Computed values

compound; space group; case; theory; result; observed
GaAlS3; Cc; -1.5% biaxial strain in the (001) plane; r2SCAN meta-GGA; "lattice parameter a 11.09 angstrom; b-axis length 6.369 angstrom; unit cell dimension c 7.036 angstrom; crystallographic density Dx 3.003 g/cm3; mean nearest-neighbour (NN) spacing 2.224 angstrom; minimum distance from Al to its nearest neighbors 2.178 angstrom"; -
Cu5Ni2; C2/m, #12; under biaxial strain of -1% in the (001) plane; DFT (PBE); "lattice parameter a 7.928 angstrom; b-axis length 3.573 angstrom; unit cell dimension c 5.771 angstrom; crystallographic density Dx 8.941 g/cm3; mean nearest-neighbour (NN) spacing 2.513 angstrom; minimum distance from Ni to its nearest neighbors 2.511 angstrom"; -
Sn6Ga6CrTb4; Im-3m, #229; -; DFT (PBE); lattice parameter a 9.107 angstrom; -
GaIn4AuEu; Pnma, #62; -; PBE+U; "lattice parameter a 18.77 angstrom; b-axis length 4.943 angstrom; unit cell dimension c 7.633 angstrom"; -
PbZr2SiO8; I-4m2, #119; +2.4% axial strain in the [001] direction; DFT (PBEsol); "lattice parameter a 6.716 angstrom; unit cell dimension c 6.651 angstrom; crystallographic density Dx 6.042 g/cm3; mean nearest-neighbour (NN) spacing 1.889 angstrom; minimum distance from Si to its nearest neighbors 1.665 angstrom; longest Si–X distance (X = first-shell neighbor) 1.665 angstrom"; -
Mn2TiNa6F18; P-3m1, #164; -; PBE+U; "lattice parameter a 9.636 angstrom; unit cell dimension c 4.645 angstrom"; -
BeLiAs; P4/nmm, #129; under biaxial strain of +1.5% in the (110) plane; DFT (PBE); "lattice parameter a 3.750 angstrom; unit cell dimension c 6.292 angstrom; crystallographic density Dx 3.413 g/cm3; mean nearest-neighbour (NN) spacing 2.463 angstrom; minimum distance from Li to its nearest neighbors 2.710 angstrom; longest Li–X distance (X = first-shell neighbor) 2.878 angstrom"; "unstrained BeLiAs (P4/nmm): a = 3.749, c = 6.219 Å (diffraction); unstrained BeLiAs (ZrSiS type, P4/nmm): density 3.41 g/cm³ (single crystal)"
ordered Si0.5Sn0.5; I-4m2, #119; -; DFT (PBE); "lattice parameter a 5.363 angstrom; unit cell dimension c 3.048 angstrom; crystallographic density Dx 5.561 g/cm3; mean nearest-neighbour (NN) spacing 2.788 angstrom"; -
MgCaLi4Si2; R3m, #160; under biaxial strain of -1% in the (0001) plane; DFT (PBEsol); "lattice parameter a 4.444 angstrom; unit cell dimension c 25.60 angstrom; crystallographic density Dx 1.688 g/cm3; mean nearest-neighbour (NN) spacing 2.636 angstrom; minimum distance from Ca to its nearest neighbors 2.845 angstrom; longest Ca–X distance (X = first-shell neighbor) 3.356 angstrom"; -
ordered Ta2.5Nb0.5Sb; P-4m2, #115; under biaxial strain of -1% in the (001) plane; r2SCAN meta-GGA; "lattice parameter a 5.228 angstrom; unit cell dimension c 5.298 angstrom; crystallographic density Dx 14.24 g/cm3; mean nearest-neighbour (NN) spacing 2.698 angstrom; minimum distance from Sb to its nearest neighbors 2.923 angstrom; longest Sb–X distance (X = first-shell neighbor) 2.954 angstrom"; -
Si3Ge2Sn; P3m1; -; DFT (PBE); "lattice parameter a 4.059 angstrom; unit cell dimension c 10.01 angstrom; crystallographic density Dx 4.048 g/cm3; mean nearest-neighbour (NN) spacing 2.451 angstrom; minimum distance from Ge to its nearest neighbors 2.403 angstrom; longest Ge–X distance (X = first-shell neighbor) 2.575 angstrom"; -
ordered GaTe0.5S0.5; P4/mmm, #123; under an applied pressure of 1 GPa; DFT (PBEsol); "lattice parameter a 3.900 angstrom; unit cell dimension c 5.503 angstrom; crystallographic density Dx 5.934 g/cm3; mean nearest-neighbour (NN) spacing 2.752 angstrom; minimum distance from Ga to its nearest neighbors 2.752 angstrom; longest Ga–X distance (X = first-shell neighbor) 2.758 angstrom"; -
PdPtGeSi; Pm; -3% biaxial strain in the (100) plane; DFT (PBE); "lattice parameter a 5.914 angstrom; b-axis length 3.530 angstrom; unit cell dimension c 5.968 angstrom; crystallographic density Dx 10.72 g/cm3; mean nearest-neighbour (NN) spacing 2.464 angstrom; minimum distance from Si to its nearest neighbors 2.438 angstrom"; -
Ba2BiTaO6; I4/m; +2.4% uniaxial strain along [001]; DFT-LDA; "lattice parameter a 5.887 angstrom; unit cell dimension c 8.790 angstrom; crystallographic density Dx 8.292 g/cm3; mean nearest-neighbour (NN) spacing 2.162 angstrom; longest Ba–X distance (X = first-shell neighbor) 2.949 angstrom; average transverse strain -0.702 %"; -
Ti2C; Fd-3m; -; r2SCAN meta-GGA; "lattice parameter a 8.628 angstrom; crystallographic density Dx 4.457 g/cm3; mean nearest-neighbour (NN) spacing 2.105 angstrom; minimum distance from C to its nearest neighbors 2.105 angstrom; longest C–X distance (X = first-shell neighbor) 2.105 angstrom"; a = 8.6 Å (ordered carbon vacancies, 33 at.% C)
PbGeCSe; P3m1, #156; -; rev-vdW-DF2; "lattice parameter a 3.252 angstrom; unit cell dimension c 8.748 angstrom; crystallographic density Dx 7.686 g/cm3; mean nearest-neighbour (NN) spacing 2.217 angstrom"; -